Simulation summary

| crystal | space group | system | functional | calculated bandgap energy [eV] | measured |
|---|---|---|---|---|---|
| Na2TaNbO6 | R-3 | - | HSE06@PBE | 4.23 | - |
| GeTiO4 | P312 | - | DFT-PBEsol | 3.95 | - |
| CdZnTe2 | R3m | - | TASK | 2.18 | - |
| tetragonal SrTiO3 | I4/mcm | - | vdW-DF | 1.84 | band gap = 3.25 eV (perovskite, single crystal, 8 K, time-gated photoluminescence) |
| LuAlO3 | R3c | +0.8% biaxial strain in the (0001) plane | DFT-PBEsol | 4.94 | - |
| wurtzite InN | P63mc | - | PBE0 | 1.09 | band gap = 0.7 eV (300 K, direct) |
| MgO | P42/mnm | on the lattice of ZnO | hybrid DFT (HSE06) | 5.30 | unstrained MgO (Fm-3m): band gap = 7.8 eV (direct) |
| BiInS3 | R3c | - | PBEsol+D3 | 1.39 | BiInS3 (Pnma): band gap = 1.3 eV (film, 500 nm, optical absorption) |
| ThFeSe3 | Cmcm | - | hybrid DFT (HSE06) | 1.38 | - |
| MoSTe | R3m | - | HSE06@PBE | 0.90 | - |
| In3AlP2As2 | Cm | -1% biaxial strain in the (001) plane | HSE06@PBE | 1.38 | - |
| HgCdSe2 | P3m1 | on the lattice of HgZnSe2 | hybrid DFT (HSE06) | 0.83 | - |